α′-Ag3In, uniaxial strain ∥ [001]: +3%; DFT-LDA (remark: doubtful: the k-mesh, or the interpolation on it, may be too coarse); average volume per atom 17.2 Å3/atom [observed: unstrained Ag3In (Pm-3m): volume = 17.79 Å³/atom (diffraction)]